First-principles data

compound	symmetry	system	expt.	functional	mean atomic volume [Å^3/atom]
δ-molybdenum mononitride	P63mc	-	volume = 10.01 Å³/atom (diffraction)	DFT (PBEsol)	9.8
In2AlGaSb3As	Amm2	-	-	DFT (PBEsol)	30.0
Na2LaNdO4	I-4m2	uniaxial [110] strain of +3%	-	DFT (PBEsol)	15.6
Hf3ZrO8	C222	-	-	PET-OMat-S (machine-learned potential)	14.3